formula, space group, system, observed, method, result
C₆O₂N₄F₆, P2₁/c, -, -, hybrid DFT (HSE06), calculated Eg^dir 5.53 eV
Zr2As3Se, P4/nmm, (001) surface, -, DFT (r2SCAN), vacuum work function 4.5 eV
MgZnO₂, R-3m, -, "MgZnO2 (alloy, P63mc): band gap = 4.5 eV (film)", hybrid DFT (HSE06), calculated band gap Eg 4.5 eV
RbNbO(AsO₄)Cl, P4/nmm, -, -, r2SCAN+rVV10, mass density 3.61 g/cc; energy above the lowest-energy combination of other phases 26 meV atom⁻¹; atomization energy per atom 5.07 eV per atom
YPb₂(001) surface, I4/mmm, -, -, RPBE, adsorption energy of atomic nitrogen at the GGA-RPBE level -0.65 eV
ErUTe4, Imm2, -, -, r2SCAN+rVV10, shear modulus 33 GPa; Young's modulus (Y) 81 GPa
BaCu₃O₄(001) surface, Cmmm, -, -, PET-MAD, machine learning force field (MLFF) energy of nondissociative H₂ adsorption at MLFF-relaxed geometries -0.11 eV
Zn₃SeS₂, Cc, Zn on the S site, -, the study of a defect in DD-RSH-CAM (with r2SCAN's lattice and size correction), "EC − ED (DD-RSH-CAM) 1.44 eV; DD-RSH-CAM acceptor ionisation energy of the defect, measured from the valence band edge 3.23 eV; DD-RSH-CAM depth of the defect's deepest level from the nearer band edge 1.61 eV"
PrNi₂Ge₂(001) surface, I4/mmm, spin-unpolarized, -, DFT (r2SCAN), E_surf 1.4 J m-2
CoTcSb2O6, C2/c, -, -, r2SCAN+U, bulk modulus B0 81 GPa
BaGaN(131) surface, Cmcm, -, -, DFT (r2SCAN), vacuum work function 3.9 eV
Ca₂In, Pnma, -, volume = 32.53 Å³/atom (diffraction), r2SCAN+rVV10, atomic volume 32 Å³ per atom
LiMg₆GaO₈(110) surface, Fm-3m, -, -, DFT (r2SCAN), E_surf 2.8 J m-2
MgBeTe₂, I-42d, -, -, r2SCAN with spin-orbit coupling, r2SCAN valence-band split-off energy 0.872 eV; r²SCAN spin-splitting energy ΔE at the VBM 0.000 meV; r2SCAN k-linear spin-splitting coefficient at the VBM 0.00 eV Å; Rashba character of the spin texture around the valence band maximum in r²SCAN 0.00 %; spin splitting at the bottom of the conduction band with the r2SCAN meta-GGA 0.000 meV
Zr₂CuAl₅, I4/mmm, -, -, DFT (r2SCAN), atomic volume 17 Å³ per atom
Ga₃Al₈BiP₁₂, P1, -, -, B3LYP, E_f -0.7 eV per atom